First-principles data

Task: estimate the r²SCAN result for Nb5Pt3B [P63/mcm].
Answer: net moment 0.00 μB per atom

Task: estimate the r²SCAN result for TbCuAl [Imma] (remark: 4f moments left out).
Answer: net moment 0.00 μB per atom
In experiments on TbCuAl (Fe2P type, P-62m), the saturation moment per atom is 2.47 μB (printed per rare-earth atom).

Q: What does r2SCAN+rVV10 give for CdNi(CN)2 [No. 8] (remark: the magnetic order is undecided)?
A: The net moment is 0.05 μB per atom.

Q: What does r²SCAN give for LaCoGa [No. 129]?
A: The net moment is 0.00 μB per atom.

Q: What does GGA-PBE give for Pd2MnSn [No. 123]?
A: The net moment is 0.00 μB per atom.
When Pd2MnSn (Fm-3m) is measured, the saturation moment per atom is 1.058 μB (saturation magnetisation).

Q: What does r²SCAN give for ordered InI0.5Cl0.5 [No. 38]?
A: The net moment is 0.00 μB per atom.

Task: estimate the r2SCAN+U result for YMn7O12 [No. 204].
Answer: net moment 1.40 μB per atom

Q: What does vdW-DF3-opt2 give for SnIrBr [No. 198]?
A: The net moment is 0.00 μB per atom.

Task: estimate the r2SCAN+U result for Li5V3O8 [No. 12].
Answer: net moment 0.00 μB per atom

Task: estimate the r2SCAN+rVV10 result for Fe2CoPt [No. 225].
Answer: net moment 2.21 μB per atom

Task: estimate the r²SCAN result for LiSm2IrO6 [P21/c] (remark: 4f moments left out).
Answer: net moment 0.00 μB per atom

Task: estimate the r2SCAN+rVV10 result for Ni2O3 (dinickel trioxide) [No. 148].
Answer: net moment 0.00 μB per atom

Q: What does r2SCAN+rVV10 give for Tl2CaThTe4 [No. 121]?
A: The net moment is 0.00 μB per atom.

Q: What does r2SCAN+U+rVV10 give for ZnMn2Cl6 [No. 58]?
A: The net moment is 0.00 μB per atom.

Task: estimate the r²SCAN result for K9V2P4F5 [No. 107] (remark: the magnetic order is undecided).
Answer: net moment 0.10 μB per atom

Q: What does GGA-PBE give for Ca5La2C [R-3m]?
A: The net moment is 0.00 μB per atom.